hexagonal La$_2$O$_3$ in P$\bar{3}$m1, no. 164 / PET-OMat-S+D3(BJ) (machine-learned potential) / volume 16.2 Å³/atom; vs expt.: La2O3 (Ia-3): volume = 18.62 Å³/atom (diffraction)
Ga$_2$AsP in P$\bar{4}$m2, no. 115, superlattice with 2/2 periodicity / PET-OMat-S+D3(BJ) (machine-learned potential) / volume 21.5 Å³/atom
LaScLu$_2$O$_6$ in P3m1, no. 156, superlattice with 1/1 periodicity / PBE / volume 13.3 Å³/atom
alpha-SnO in P4/nmm, no. 129 / PBE+D3(BJ) / volume 17.5 Å³/atom; vs expt.: volume = 18.13 Å³/atom (296 K, diffraction)
TaMo in Pm-3m, 1 + 1 superlattice / SCAN / volume 16.4 Å³/atom
HfCo2Si in P4/mmm / PBEsol / volume 12.5 Å³/atom
Cu2MnSnSe2S2 in P-421m, 2 + 2 superlattice / PBE / volume 22.4 Å³/atom
BAlSbAs in Pm, no. 6, superlattice with 1/1 periodicity / PBEsol / volume 20.5 Å³/atom